At the PBEsol level, CdO<sub>4</sub>U (#65) (+1.6% strain applied along the [001] axis) shows a V/N of 14 A^3/atom. Experimentally, unstrained CdO4U (Cmmm) has a volume of 14.09 Å³/atom (diffraction). At the PBEsol level, Cd<sub>3</sub>Mg<sub>4</sub>MnS<sub>4</sub>Te<sub>4</sub> (#8) (+1.5% strain applied along the [010] axis) shows a directional harmonic mean hole mass ⟨1/m<sub>h</sub>*⟩⁻¹ of 0.421 m0, a largest atomic spin magnetic moment of 4.213 μB, a strain energy of 0.770 meV per atom and an applied uniaxial stress (σ > 0 for tension) of 0.601 GPa. At the PET-OMAD-S (machine-learned potential) level, GeSn11 (P31m) shows a c<sub>44</sub> of 14.97 GPa, a ν<sub>H</sub> of 0.315, a Vickers hardness (empirical model) of 2.597 GPa, a longitudinal wave speed c<sub>L</sub> in a polycrystal of 3.352 km/s, a transverse elastic wave velocity in the polycrystal of 1.743 km/s and a Debye characteristic temperature from elastic data of 179.8 K. At the r2SCAN level, FeSi<sub>2</sub>Zr<sub>2</sub> (#12) (uniaxial ε_[001] = -1.5%, ε<sub>⊥</sub> = 0) shows a density of states N(E) averaged over approximately E<sub>F</sub> ± 0.2 eV of 0.468 states/eV per atom, a strain energy of 3.403 meV per atom and an applied uniaxial stress (σ > 0 for tension) of -4.722 GPa. According to HSE06, Br<sub>3</sub>ClFeNa (#1) has a largest atomic spin magnetic moment of 3.951 μB. At the r2SCAN level, Cu<sub>5</sub>Ta (#12) shows a formation energy per atom of 0.1 eV/atom. According to PET-OMat-S (machine-learned potential), BMg<sub>3</sub>N<sub>3</sub> (#123) (+1.5% strain applied along the [001] axis) has a strain energy of 1.529 meV per atom and an applied uniaxial stress (σ > 0 for tension) of 3.010 GPa. According to MACE-MPA-0 (machine-learned potential), InO<sub>6</sub>Sc<sub>2</sub>Ti (#146) has a Hill shear modulus of 62.28 GPa, a modulus of elasticity (Hill average) of 164.9 GPa, a c<sub>11</sub> of 247.1 GPa, a c<sub>12</sub> of 127.2 GPa, a c<sub>13</sub> of 107.6 GPa and a c<sub>33</sub> of 231.9 GPa. According to r2SCAN, Co<sub>5</sub>Cr<sub>2</sub>Mn (#65) has a K<sub>0</sub> of 294 GPa. At the r2SCAN level, hexagonal diamond Si (P63/mmc) shows a Debye characteristic temperature from elastic data of 657.8 K. In the lab, Si (diamond, Fd-3m) shows a Debye temperature of 645 K (300 K). At the PET-OMAD-S (machine-learned potential) level, As<sub>3</sub>BaW (#12) shows a formation energy per atom of -0.2 eV/atom. At the PBEsol level, InV<sub>3</sub> (#63) shows a K<sub>0</sub> of 145 GPa. According to HSE03+SOC, BaLuO<sub>8</sub>P<sub>2</sub> (#164) (ε<sub>biax</sub> = +2% in the (0001) plane) has a density of states N(E) averaged over approximately E<sub>F</sub> ± 0.4 eV of 0.685 states/eV per atom, a strain energy of 5.462 meV per atom and a mean in-plane stress σ<sub>∥</sub> (positive = tensile) of 2.774 GPa. At the r2SCAN level, Co<sub>2</sub>Si<sub>2</sub>Zr (#139) shows a c<sub>33</sub> of 356.6 GPa, a c<sub>44</sub> of 129.3 GPa, a ν<sub>H</sub> of 0.239, a longitudinal wave speed c<sub>L</sub> in a polycrystal of 7.443 km/s, a transverse elastic wave velocity in the polycrystal of 4.356 km/s and a Debye characteristic temperature from elastic data of 607.3 K. According to r2SCAN, V7Cu (I4/mmm) has a crystal density of 6.661 g/cc, an average nearest-neighbor distance ⟨d<sub>NN</sub>⟩ of 2.536 angstrom, an a of 4.182 angstrom, a c-axis lattice parameter of 11.98 angstrom and an average Cu-site bond length (8 nearest neighbors) of 2.588 angstrom. According to SCAN, Co<sub>2</sub>Cu<sub>3</sub>Mo<sub>3</sub> (#155) (same cell size and shape as Mo<sub>3</sub>Rh<sub>2</sub>Cu<sub>3</sub>) has a density of states N(E) averaged over approximately E<sub>F</sub> ± 0.2 eV of 0.626 states/eV per atom, a spin polarization P close to the Fermi level of -18.13 % and a largest atomic spin magnetic moment of 1.531 μB.